Computed values

At the GGA-PBEsol level, SrHfCu8Ge2 (Cmmm) (-1.6% biaxial strain in the (010) plane) shows a volume per atom of 14 Å³ per atom. At the GGA-PBEsol level, Zn3Cd2S5 (R3m) shows a volume per atom of 21 Å³ per atom. At the PET-OMat-S (machine-learned potential) level, Ti2NbZrSi4 (Pmm2) (under 10 GPa pressure) shows a volume per atom of 15 Å³ per atom. According to GGA-PBEsol, W3GeSi5 (Fmm2) (under 2.5 GPa pressure) has a volume per atom of 13 Å³ per atom. At the rigid-ion Morse (force field) level, BaSc2SnO6 (R32) (at 4 GPa) shows a volume per atom of 13 Å³ per atom. At the GGA-PBE level, AlGa3PSb3 (Cm) shows a volume per atom of 28 Å³ per atom. According to GGA-PBEsol, rock-salt PbTe (Fm-3m) has a volume per atom of 33 Å³ per atom. Experimentally, PbTe (Fm-3m) has a volume of 33.73 Å³/atom (diffraction). At the TPSS level, Sn3C (P3m1) (remark: doubtful) shows a volume per atom of 24 Å³ per atom. At the GGA-PBEsol level, CoPt3GeSi3 (Pm) (-1% (001) biaxial strain) shows a volume per atom of 14 Å³ per atom. At the GGA-PBEsol level, K6OBr4 (R-3c) shows a volume per atom of 32 Å³ per atom. According to GGA-PBEsol, TiHfSr2O6 (P4/mmm) (-0.5% uniaxial strain parallel to [100]) has a volume per atom of 13 Å³ per atom. According to GGA-PBEsol, MnS (Cmc21) (-1.5% uniaxial strain parallel to [100]) has a volume per atom of 19 Å³ per atom. Experimentally, unstrained MnS (F-43m) has a volume of 21.95 Å³/atom (diffraction). At the SevenNet-0 (machine-learned potential) level, rock-salt KCl (Fm-3m) shows a volume per atom of 32 Å³ per atom. Measurements on it find a volume of 31.08 Å³/atom (298 K, diffraction). At the Tersoff (force field) level, SiGe (P3m1) (-0.5% uniaxial strain parallel to [1-100]) shows a volume per atom of 21 Å³ per atom. According to PBE+U, Sr4MnVO8 (Cmmm) has a volume per atom of 14 Å³ per atom. At the MACE-MPA-0 (machine-learned potential) level, MgCd2O3 (P-3m1) shows a volume per atom of 12 Å³ per atom.